How well do first-principles methods describe C6H8N4 (Pna21)?

### Volume
| source | value | notes |
|---|---|---|
| r²SCAN | 8.58 Å³/atom | calculated |
| r2SCAN+rVV10 | 8.04 Å³/atom | calculated |
| measured | 8.45 Å³/atom | 100 K, diffraction |